Computed values

Compound & Space group & Functional & Result & measured \\
\hline
BaSiO$_3$ & P2$_1$2$_1$2$_1$, no. 19 & HSE06 & computed least direct gap 6.50 eV & - \\
mixed-valence perovskite CsAuCl$_3$ & - & HSE06 & computed least direct gap 1.03 eV & - \\
Na$_2$ZnH$_4$ (sodium zinc hydride) & Pmn2$_1$, no. 31 & HSE06 & computed least direct gap 5.18 eV & - \\
ZnIn$_2$S$_4$ (zinc indium sulfide) & Pc, no. 7 & HSE06 & computed least direct gap 2.68 eV & ZnIn2S4 (hexagonal, P63mc): optical gap = 2.44 eV (powder, hydrothermal flower-like particles about 1 um across, approximate value, UV-vis diffuse reflectance) \\
CsTlSn$_2$Se$_6$ (cesium thallium tin selenide) & P1, no. 1 & HSEsol & computed least direct gap 1.97 eV; density 5.42 g/cm³; energy above competing phases -3 meV/atom & - \\
Sr(N$_3$)$_2$ & Fd$\bar{3}$m, no. 227 & HSE06 & computed least direct gap 5.59 eV & - \\
cubic perovskite CsCaCl$_3$ & Pm$\bar{3}$m, no. 221 & HSE06 & computed least direct gap 6.98 eV & - \\
PdSeS & P2$_1$2$_1$2$_1$, no. 19 & HSE06 & computed least direct gap 1.38 eV & PdSeS (alloy, Pbca): band gap = 0.65 eV \\
Li$_2$CrO$_3$ (lithium chromium oxide) & P2/c, no. 13 & r2SCAN+U & computed least direct gap 1.69 eV & - \\
PdBrCl & Pc, no. 7 & HSE06 & computed least direct gap 2.14 eV & - \\
NaAgMoO4 & C2/c & r2SCAN & computed least direct gap 3.03 eV & - \\
TlMoF$_4$ (thallium molybdenum fluoride) & P4/mmm, no. 123 & r2SCAN+U & computed least direct gap 2.64 eV & - \\